Computed values

Ba4CoFeN4 [P63/m] / r²SCAN / computed minimum direct band gap 0.16 eV
FrDy2AlO5 [P21/c] / r²SCAN / mean atomic volume 17.5 Å³/atom
YScHfSe5 [C2] / r2SCAN+rVV10 / density 5.57 g/cm³ / E_compound − E_competing phases 14 meV atom⁻¹ / atomisation energy per atom 5.46 eV/atom
FeV(BO3)2 [P21/c] / r2SCAN+U / modulus of rigidity 101 GPa / modulus of elasticity in tension 258 GPa
NbW3O8 [Pmmm] / GGA-PBEsol / modulus of rigidity 141 GPa / modulus of elasticity in tension 366 GPa
MnOF [Pmn21] / r2SCAN+U (remark: not an altermagnet) / spin polarisation of the current along its most favourable direction 0.00 % / maximum altermagnetic spin splitting 0.00 eV / avg. altermagnetic splitting ΔE_avg 0.000 eV
CaRu2O5 [Cmcm] / r²SCAN / formation energy -1.64 eV/atom
Cu25Al7 [Fm-3m] / r²SCAN / formation energy -0.15 eV/atom
InSn3Sb [R3m] / G0W0@HSE06 with spin-orbit coupling / E_inv (G0W0, negative for inverted bands) -0.10 eV / class margin from G₀W₀ quasiparticle energies 0.10 eV / lasting inversion energy from one-shot GW 0.00 eV
Sc3Ag [Imma], temperature: melting, phases: both / ab initio molecular dynamics (r2SCAN, at a learned potential's melting point) / V_solid at the calculated melting point Tm (ab initio MD) 23.03 Å³/atom
GaTiTaO6 [P-421m] / r2SCANh / computed E_gap 3.89 eV
MnBr2 [P-3] / r2SCANh / computed E_gap 3.85 eV [measured: MnBr2 (P-3m1): band gap 5.1 eV (film, 2 layers, 1.7 K, scanning tunnelling spectroscopy)]
LuScV2Ge2 [I4mm] / r²SCAN / computed E_gap 0.00 eV
SrCaFeNbO6 [C2/c] / r2SCANh / computed E_gap 1.95 eV
Nb2CS [P-3m1], no spin / r²SCAN / mean atomic volume 15.7 Å³/atom
V(AsO4)F [P2/c] / r2SCAN+U+rVV10 / total magnetic moment per atom 0.00 μ_B/atom
K2BaBi3MnFe5O15 [Pmmn] / r²SCAN / computed E_gap 0.76 eV
HfTiCr3As5 [R3m] / r²SCAN / mean atomic volume 17.5 Å³/atom
Cs2Na2Tc2O3(PO4)2 [R32] / the RPA on the spins' coupling (on r2SCAN+U's orbitals) / RPA energy difference ΔE = E(AFM) − E(FM) -441 meV per magnetic atom / exchange coupling J through a single anion (RPA) -147.2 meV
ScAl3C3 [Pbca] / HSE / computed E_gap 0.78 eV
ZrB8 [Cm] / r²SCAN / formation energy -0.25 eV/atom
CuMn2O3 [P-1] / r2SCAN+U / computed minimum direct band gap 1.02 eV
Fe5Ga2Al [I4/mmm] / PBEsol+DMFT at 600 K with a fixed double counting / magnetic-ion character at the poorer band edge in DMFT, set to 0 if gapless or if a wide band determines the gap 0.00 % / DMFT average long-lived local moment per Fe atom 1.52 Bohr magnetons
AlGe2N3 [Pca21] / r2SCAN+rVV10 / density 4.73 g/cm³ / E_compound − E_competing phases 78 meV atom⁻¹ / atomisation energy per atom 4.99 eV/atom